DFT results

K2Na3Cl5 (space group I4/mmm), (100) surface, 4.2 Å thick layer | r²SCAN0+D4 | EA: 0.84 eV
AgInS2 (space group R-3m), (11-20) surface, 3.8 Å film | LDA | EA: 4.02 eV
BiSbSeTe2 (space group R3m), two-dimensional crystal, 1L | PBE+D4 (remark: doubtful) | EA: 4.39 eV
Al6Se5S, two-dimensional crystal | PBE0@PBE | EA: 3.36 eV
matlockite-type SrFCl (space group P4/nmm), (100) surface, 10.4 Å thick layer | r²SCAN+D3(BJ)-ATM+SOC | EA: 0.95 eV
WSeTe (space group P6_3mc), two-dimensional crystal, 3-layer | LDA (remark: doubtful) | EA: 3.60 eV
GeSb2Te4 (space group R3m), two-dimensional crystal, 1L | optB88-vdW (remark: doubtful) | EA: 4.44 eV
InSe (space group R3m), sheet, 1 layer | LDA | EA: 4.69 eV; vs expt.: InSe (layered, R3m): electron affinity = 4.45 eV (few layers)
MgZnO2 (space group R-3m), (10-10) surface, 3.5 Å thick layer | PBEsol | EA: 4.03 eV
In2SeS, P_Se in a sheet, 1 out of 9 | r2SCAN (remark: doubtful) | EA: 5.64 eV
GeBiSbSe4 (space group R3m), two-dimensional crystal, 1L | LDA (remark: doubtful) | EA: 5.77 eV
CuPt-ordered In2PAs (space group R3m), (11-20) surface, 8.5 Å thick layer | PBE+D3(BJ) | EA: 3.75 eV
Ga2InAsSb2 (space group P3m1), (11-20) surface, 8.6 Å film | revPBE+D3 | EA: 3.62 eV
zinc-blende SnC, (110) surface, H-passivated thin film, t = 5.3 Å | WC | EA: 2.34 eV
zinc-blende HgTe, (110) surface, 9.4 Å thick layer | SCAN | EA: 4.48 eV; vs expt.: HgTe (F-43m): electron affinity = 5.5 eV
InGaSe2 (space group R3m), two-dimensional crystal, 2-layer | PBE+D3(BJ) (remark: doubtful) | EA: 4.36 eV